rutile-type ZrO2 by WC → calculated band-gap energy 3.48 eV; vs experiment: ZrO2 (monoclinic, P21/c): band gap 5.83 eV (direct)
rutile TiO2 (P42/mnm) by DFT-PBE → heat of formation -3.00 eV/atom; vs experiment: formation enthalpy -944 kJ/mol, or -3.261 eV/atom (rutile, 298 K)
sinoite (Si2N2O), ε_biax = +1% in the (100) plane by PBE+D3(BJ) → strain energy E_s 1.900 meV/atom, average in-plane stress (tensile positive) 2.536 GPa
Mn4CoPtNi2 (P4mm) by PET-OMat-S (machine-learned potential) → minimum optical phonon frequency ω_min at the Γ point (imaginary modes negative) 78.77 cm^-1
SnSi5 (Imm2) by PET-OMAD-S (machine-learned potential) → K_0 76 GPa
Ca2HfMnBi4 (P-4m2), +0.75% biaxial strain in the (001) plane by SevenNet-0 (machine-learned potential) → strain energy E_s 0.618 meV/atom, average in-plane stress (tensile positive) 0.452 GPa
LaTaO4 (R-3m) by DFT-PBE → V/N 12.6 Å^3/atom; vs experiment: LaTaO4 (Cmc21): volume 13.63 Å³/atom (diffraction)
Li2ZnSnS4 (I-42m) by DFT-PBE → volumetric mass density 3.119 g/cc, mean nearest-neighbour distance 2.396 Å, cell parameter a 5.472 Å, unit cell dimension c 11.60 Å, shortest interatomic distance involving Sn 2.433 Å; vs experiment: Li2ZnSnS4 (phase not stated): density 3.173 g/cm³ (calculated from X-ray cell)